Task: estimate the PET-OMat-S (machine-learned potential) result for NaCrSe2 (space group P-3m1, no. 164).
Answer: volume 21 Å³ per atom
As measured, NaCrSe2 (R-3m) has a volume of 20.50 Å³/atom (300 K, diffraction).

Q: What does rVV10 give for C30H15IN9 (space group P1) (at 2 GPa)?
A: The volume is 11 Å³ per atom.
When C30H15IN9 (P1) at ambient pressure is measured, the volume is 12.48 Å³/atom (293 K, diffraction).

Q: What does SevenNet-l3i5 (machine-learned potential) give for Sc2AsSb (space group Fd-3m)?
A: The volume is 23 Å³ per atom.

Task: estimate the SevenNet-l3i5 (machine-learned potential) result for ordered Ta0.25Nb0.75N (space group P21/m, no. 11) (at 3 GPa).
Answer: volume 11 Å³ per atom